Crystal; Space group; Case; Theory; Bulk modulus B_0 [GPa]; observed
α-GeTe; -; -3% uniaxial strain along [1-100]; DFT (PBEsol); 44; unstrained GeTe (R3m): bulk modulus 49.9 GPa
WV3; Fm-3m; -; DFT (PBEsol); 229; -
WTiC; P3m1; -; PET-OMat-S (machine-learned potential); 223; -
B2 CuY; -; -; DFT (PBE); 70; bulk modulus 70.1 GPa (single crystal, from measured single-crystal elastic constants)
ordered Cd0.5Zn0.5S; R3m; -; DFT (PBEsol); 68; -
ordered Sr0.25Ca0.75; Pm-3m; -; DFT (PBEsol); 16; -
AlGaInP3; P3m1; -; PET-OMAD-S (machine-learned potential); 74; -
InN; -; -; DFT (PBEsol); 136; bulk modulus 140 GPa (wurtzite, X-ray)